DFT results

DFT (r2SCAN) gives CuSe2 in Pnnm, No. 58 a volume of 20 Å³ per atom. As measured, CuSe2 (Pnnm) has a volume of 19.43 Å³/atom (diffraction).
DFT (r2SCAN) gives ZrRu2 in P63/mmc a shear modulus of 67 GPa and a Young's modulus of 184 GPa.